Simulation summary

Calculations on ordered Ta0.5Nb0.5O2 (I41/a) with DFT (r2SCAN) yield a density of 7.95 g/cm³, an energy above competing phases of 59 meV/atom and a cohesive energy of 7.11 eV/atom. In experiments on CaZn2As2 (P-3m1), the volume is 21.03 Å³/atom (diffraction). With DFT (r2SCAN), we obtain for CaZn2As2 (P-3m1) a volume of 20.8 Å³/atom. With DFT (r2SCAN), we obtain for CaCu4Ga (P-6m2) a phonon-limited resistivity at 300 K along the best direction in r2SCAN of 5.92 μΩ cm. With Boltzmann equation in r2SCAN+rVV10, with Hg's mass set to 112.4, we obtain for HgAl2Te4 (I-4) (temperature: 300, mass of: Hg, mass: 112.4) a mean lattice thermal conductivity at 300 K by the Boltzmann equation in r2SCAN, with one element's mass changed of 2.45 W/(m K), a lattice thermal conductivity in its best direction at 300 K by the Boltzmann equation in r2SCAN, with one element's mass changed of 2.46 W/(m K), a lattice thermal conductivity in its worst direction at 300 K by the Boltzmann equation in r2SCAN, with one element's mass changed of 2.45 W/(m K), a ratio of the best direction's lattice thermal conductivity to the worst's at 300 K by the Boltzmann equation in r2SCAN, with one element's mass changed of 1.00, a mean lattice thermal conductivity with one isotope of each element at 300 K by the Boltzmann equation in r2SCAN, with one element's mass changed of 2.48 W/(m K) and a mean width of the phonons, as a share of their frequency, at 300 K by the Boltzmann equation in r2SCAN, with one element's mass changed of 1.20 %. Calculations on Li2MnGeO4 (Pmn21) (temperature: 300, mass of: Li, mass: 23.0) with Boltzmann equation in the hybrid HSE06, with Li's mass set to 23 (remark: without scattering by spins) yield a lattice thermal conductivity along b at 300 K by the Boltzmann equation in HSE06, with one element's mass changed of 6.60 W/(m K) and a lattice thermal conductivity along c at 300 K by the Boltzmann equation in HSE06, with one element's mass changed of 9.23 W/(m K). Calculations on Er4Sb3 (I-43d) with r2SCAN+rVV10 (remark: 4f moments left out; the magnetic order is undecided) yield a largest atomic moment of 0.09 μB, a magnetisation of 0.05 T, a size of the spin polarisation at Fermi level of 2 % and a lead of parallel spins over the best other order of 1 meV per magnetic atom. Calculations on Sr2PtGa (Amm2) with rev-vdW-DF2 yield a volume of 28.4 Å³/atom. With DFT (r2SCAN), we obtain for chi-Fe5C2(311) surface a surface energy of 2.21 J/m2. Calculations on Y2FeCrO6(001) surface (P21/c) with DFT (r2SCAN) yield a surface energy of 1.52 J/m2. With DFT (r2SCAN), we obtain for La2Dy3Pt4 (P21/c) a plasma energy in r2SCAN of 2.14 eV, a resistivity at 300 K of a square wire 8 nm wide in r2SCAN of 151.2 μΩ cm, a phonon-limited resistivity at 77 K by Ziman's formula in r2SCAN of 35.81 μΩ cm, a Drude lifetime of the electrons at 300 K in r2SCAN of 6.6 fs, a rise of the phonon-limited resistivity with temperature at 300 K in r2SCAN of 0.341 % per K and a ratio of the highest to the lowest resistivity by direction of 1.76. Calculations on Cs2PtC2 (P-3m1) with Boltzmann equation in r2SCAN yield a share of the lattice thermal conductivity that is tunnelling between modes at 300 K by the Boltzmann equation in r2SCAN of 2.85 %, a ratio of the best direction's lattice thermal conductivity to the worst's at 300 K by the Boltzmann equation in r2SCAN of 13.77, a lattice thermal conductivity in its worst direction at 300 K by the Boltzmann equation in r2SCAN of 1.12 W/(m K), a mean width of the phonons, as a share of their frequency, at 300 K by the Boltzmann equation in r2SCAN of 2.76 %, a mean lattice thermal conductivity at 300 K by the Boltzmann equation in r2SCAN of 5.90 W/(m K) and a mean lattice thermal conductivity in r2SCAN at 300 K in grains of 50 nm of 4.4 W/(m K). With DFT (r2SCAN), we obtain for Hf2B3 (Cmcm) a magnetic moment of 0.00 μB/atom. With HSE06+D3, we obtain for CdAlSbTe (R3m) a calculated least direct gap of 2.01 eV, a density of 5.30 g/cm³ and an energy above competing phases of 17 meV/atom. With Boltzmann equation in r2SCAN, with O's mass set to 64, we obtain for Y2O2(O2) (C2/m) (temperature: 300, mass of: O, mass: 64.0) a share of the lattice thermal conductivity that is tunnelling between modes at 300 K by the Boltzmann equation in r2SCAN, with one element's mass changed of 1.81 %, a share of the heat-carrying phonons' scattering that is by four-phonon collisions at 300 K by the Boltzmann equation in r2SCAN, with one element's mass changed of 6.5 %, a free path beyond which half of the heat is carried at 300 K by the Boltzmann equation in r2SCAN, with one element's mass changed of 20.3 nm, a lattice thermal conductivity along a at 300 K by the Boltzmann equation in r2SCAN, with one element's mass changed of 13.19 W/(m K), a lattice thermal conductivity along b at 300 K by the Boltzmann equation in r2SCAN, with one element's mass changed of 11.68 W/(m K) and a lattice thermal conductivity along c at 300 K by the Boltzmann equation in r2SCAN, with one element's mass changed of 12.37 W/(m K). As measured, InSb0.5As0.5 (alloy, zinc blende, F-43m) has a band gap of 0.11 eV (film, 5 K, magneto-infrared transmission). Calculations on ordered InSb0.5As0.5 (P-4m2) with hybrid DFT (HSE06) yield a calculated least direct gap of 0.14 eV and a calculated band gap with spin-orbit coupling of 0.00 eV. With DFT (r2SCAN), we obtain for CdGa5O8(111) surface (F-43m) a surface energy of 0.31 J/m2.